Simulation summary

When CrPPd in P-62m (parallel spins) is calculated with HSE06, the net magnetic moment is 1.06 μB per atom.
When CuFeGa8Rh6 in I4/mmm is calculated with MACE-MPA-0 (machine-learned potential) (remark: without LO-TO splitting), the highest zone-center phonon frequency is 219 cm⁻¹.
We ran PBEsol on MgS3Se2Zn4 in R3m and found that its hole mass (harmonic mean over directions) is 0.360 m_e.
We ran vdW-DF2 on AlNaSe4Si in I-4 (in the NaAlSiS4 lattice) and found that its mean electron effective mass is 0.33 electron masses.
We ran HSE06 on As2GePb in I-42d and found that its onset of strong absorption (10 per μm) is 1.218 eV, its reflectance at 589 nm is 57.07 %, its refractive index at 589 nm is 4.350, its extinction coefficient at 589 nm is 3.451, its refractive index at 193 nm is 0.979 and its extinction coefficient at 193 nm is 2.311.
We ran rMS-RPBEl on Te4TiW in Cmm2 and found that its density of states within about 0.2 eV of the Fermi level is 0.576 states/eV per atom.
When LaYO3 in R-3 (-0.75% biaxial strain in the (11-20) plane) is calculated with HSE06, the volume is 15.8 Å³ per atom.
When Ta4RhSi in I422 is calculated with PBEsol, the density of states within about 0.2 eV of the Fermi level is 0.827 states/eV per atom, the shear modulus (Hill average) is 91.17 GPa, the Young's modulus (Hill average) is 242.0 GPa, the elastic constant C11 is 331.7 GPa, the elastic constant C12 is 204.7 GPa and the elastic constant C13 is 168.3 GPa.
When AuCeOS in Cmme is calculated with PBEsol (remark: doubtful), the density of states within about 0.2 eV of the Fermi level is 1.734 states/eV per atom.
We ran r²SCAN on Cu6TaTe8V in P-4m2 and found that its mean electron effective mass is 1.26 electron masses.
We ran HSE06+D3(BJ) on C6H6BrN in P21/m (at 1.5 GPa) and found that its volume is 10.0 Å³ per atom. In experiments on C6H6BrN (P21/m) at ambient pressure, the volume is 11.43 Å³/atom (120 K, diffraction).
We ran MS1 on La2S9ScY3 in P3m1 and found that its mean electron effective mass is 2.15 electron masses.